First-principles data

[GGA-PBEsol] Bi2Sb2SeTe5, sheet (remark: doubtful): ionization energy = 5.17 eV
[rev-vdW-DF2] InB7N8 (space group Amm2): calculated smallest direct gap = 0.748 eV
[GGA-PBE] hexagonal Zr3O (space group P6322), [11-20] axis strained uniaxially by -1%: near-Fermi-level density of states (DOS, window half-width ≈ 0.2 eV) = 0.708 states/eV per atom, E_strain = 0.720 meV per atom, uniaxial stress σ (positive in tension) = -1.234 GPa
[SevenNet-0 (machine-learned potential)] α-GeTe (space group R3m), -1% biaxial strain in the (11-20) plane: lowest zone-centre optic mode frequency (negative when imaginary) = 77.64 1/cm
[PET-OMat-S (machine-learned potential)] orthorhombic ordered Zr0.5Ti0.5GeSi (space group F222): E_f = -0.47 eV per atom
[GFN1-xTB (tight binding)] normal spinel MgGa2O4, -1% biaxial strain parallel to (001): E_strain = 0.638 meV per atom, average in-plane stress (tensile positive) = -0.934 GPa
[DFT-LDA] rhombohedral LaLuFe2O6 (space group R32): total magnetic moment per atom = 0.51 Bohr magnetons per atom
[r²SCAN] trigonal CdHgAsCl (space group P3m1), 1 GPa: near-Fermi-level density of states (DOS, window half-width ≈ 0.2 eV) = 0.136 states/eV per atom
[r²SCAN] hexagonal CsNaBeF4 (space group P63): average electron effective mass = 0.58 m_e
[PET-MAD-S 1.6 (machine-learned potential)] orthorhombic ordered AgGa0.5Al0.5S2 (space group Aem2): volume = 21.6 A^3/atom
[HSE06@PBE] cubic Na4H3F (space group Pm-3m), [110] axis strained uniaxially by -0.5%: calculated bandgap energy = 4.95 eV
[PET-OMat-S (machine-learned potential)] α-Si3N4 (space group P31c), +2.4% biaxial strain parallel to (10-10): volume = 11.0 A^3/atom; vs observed: unstrained Si3N4 (P31c): volume 10.49 Å³/atom (diffraction)